First-principles data

orthorhombic lead tin sulfide PbSn3S4 (Cmmm) by optB88-vdW -> average volume per atom 26 Å³ per atom
tetragonal magnesium mercury zinc selenide Mg2HgZn2Se5 (I-4m2), at a pressure of 1.5 GPa by MACE-MPA-0 (machine-learned potential) -> average volume per atom 26 Å³ per atom
anatase-type ZrO2 by DFT-HSE06 -> average volume per atom 14 Å³ per atom [measured: ZrO2 (P21/c): volume 11.74 Å³/atom (diffraction)]
orthorhombic GaAsO4 (Cmmm) by DFT-PBEsol -> average volume per atom 10 Å³ per atom [measured: GaAsO4 (P3121): volume 13.61 Å³/atom (173 K, diffraction)]
monoclinic SnPdSeS2 (C2/m) by rVV10 -> average volume per atom 25 Å³ per atom
BeTe (F-43m) by r2SCAN+D3(BJ) -> average volume per atom 22 Å³ per atom
tetragonal In2SbSe (P4/mmm) by SCAN -> average volume per atom 26 Å³ per atom
O1-NiO2 (P-3m1), under uniaxial strain of +1.6% in the [1-100] direction by SevenNet-0+D3(BJ) (machine-learned potential) -> average volume per atom 10 Å³ per atom